Computed values

1. Sn3SiO5 in P2_1, no. 4: hybrid DFT (HSE06) volume per atom 16.3 Å^3/atom
2. Na3AsSe3 in P2_13, no. 198: r2SCAN+rVV10 volume per atom 24.3 Å^3/atom
3. Sc3Al5O12 in Ia-3d, no. 230: DFT (r2SCAN) volume per atom 9.9 Å^3/atom
4. Y4N2Te2S in C2/m, no. 12: r2SCAN+rVV10 volume per atom 23.9 Å^3/atom
5. CsOsO3N in Pnma: DFT (r2SCAN) volume per atom 20.6 Å^3/atom [experimental value: volume 20.53 Å³/atom (diffraction)]
6. Y5Pd2Te2 in Cmce, no. 64: DFT (PBEsol) volume per atom 25.4 Å^3/atom
7. CoPt15Se16 in Fmmm: DFT (r2SCAN) volume per atom 21.5 Å^3/atom
8. Fe3GeTe2 in P63/mmc: DFT (r2SCAN) volume per atom 20.3 Å^3/atom
9. LaPdSi3 in I4mm, no. 107: DFT (r2SCAN) volume per atom 18.4 Å^3/atom
10. LaPt2Be2 in I4/mmm, no. 139, no spin: DFT (r2SCAN) volume per atom 16.8 Å^3/atom
11. Sr2Bi2O2Te3 in C2/m, no. 12: HSE06+D3 volume per atom 26.4 Å^3/atom
12. YSc3O6 in Ia-3, no. 206: hybrid DFT (HSE06) volume per atom 12.6 Å^3/atom
13. Na3ScF6 in R3, no. 146: DFT (r2SCAN) volume per atom 13.3 Å^3/atom [experimental value: Na3ScF6 (P21/c): volume 13.20 Å³/atom (diffraction)]
14. Li2Cd2O3 in C2/m, no. 12: DFT (r2SCAN) volume per atom 11.8 Å^3/atom
15. NbW4 in I4/m, no. 87: DFT (r2SCAN) volume per atom 16.2 Å^3/atom
16. GdCu4In in F-43m, no. 216: DFT (r2SCAN) volume per atom 15.6 Å^3/atom